First-principles data

triclinic SrBO3 (space group No. 1), with the lattice vectors of BaBO3
functional: HSE06 hybrid DFT
computed energy band gap: 5.2 eV

tetragonal Ti4CoAg (space group No. 123)
functional: rMS-RPBEl
computed energy band gap: 0.0 eV

rhombohedral In2Ga3P4Sb (space group No. 160)
functional: PBE0
computed energy band gap: 1.0 eV

RuCuAl2 (space group Fm-3m)
functional: PBEsol+DMFT
computed energy band gap: 0.0 eV

CdZn2S3 (space group I-4m2), +3% biaxial strain in the (001) plane, other dimensions held
functional: DSH
computed energy band gap: 3.0 eV

tetragonal ZrRhAl5 (space group No. 123)
functional: rVV10
computed energy band gap: 0.0 eV

orthorhombic Y2Rh2PbSi (space group No. 74)
functional: WC
computed energy band gap: 0.0 eV

tetragonal BaYF5 (space group No. 123)
functional: DFT (PBEsol)
computed energy band gap: 6.6 eV

Bi3AsSe3Te3 (space group R3m)
functional: optPBE-vdW
computed energy band gap: 0.4 eV

monoclinic AlSBr (space group No. 12)
functional: HSE06+D3
computed energy band gap: 4.4 eV

monoclinic Zn2PbSnS4 (space group No. 10)
functional: HSE06 hybrid DFT
computed energy band gap: 0.2 eV

rhombohedral CdZn4Se2Te3 (space group No. 160), +1% strain applied along the [1-100] axis
functional: HISS+SOC
computed energy band gap: 1.2 eV

InAl2P2Sb (space group Imm2)
functional: HSE06 hybrid DFT
computed energy band gap: 0.9 eV

trigonal Ca3Cd2Cu2As4 (space group No. 164)
functional: HISS
computed energy band gap: 1.3 eV

monoclinic Cu2ZnSiS2Te2 (space group No. 5), +0.75% (001) biaxial strain
functional: DD-r²SCANH
computed energy band gap: 1.8 eV

Rb5HBr3F (space group Cm)
functional: r²SCAN+SOC
computed energy band gap: 3.7 eV

triclinic CsVOBr3Cl (space group No. 1)
functional: DFT (PBEsol)
computed energy band gap: 0.8 eV

hexagonal BaAl2O4 (space group No. 182), -1.5% strain applied along the [1-100] axis
functional: B3LYP+SOC
computed energy band gap: 5.9 eV
observed: BaAl2O4 (P63): optical gap = 6.5 eV (roughly, at 10 K, by ultraviolet excitation spectroscopy, on a powder)

cubic Ca3SbCl3 (space group No. 221)
functional: DD-RSH-CAM
computed energy band gap: 3.6 eV

tetragonal Ti2Hg (space group No. 139)
functional: HSE06 hybrid DFT
computed energy band gap: 0.0 eV

tetragonal AgGaO2 (space group No. 122), +1.2% strain applied along the [110] axis
functional: optB88-vdW
remark: doubtful: the gap is so narrow that the bands may be crossed or inverted
computed energy band gap: 0.1 eV
observed: unstrained AgGaO2 (α, delafossite, R-3m): band gap = 2.38 eV

cubic AlAs, under biaxial strain of +1.5% in the (001) plane, other dimensions fixed
functional: DD-RSH-CAM
computed energy band gap: 2.1 eV
observed: unstrained AlAs (F-43m): band gap = 2.16 eV

orthorhombic HOF (space group No. 19), at 2 gigapascals
functional: HSE06+D3
computed energy band gap: 6.4 eV

K2ThSnS4 (space group P2/m), on the lattice of Rb2ThSnS4
functional: r2SCAN meta-GGA
computed energy band gap: 1.8 eV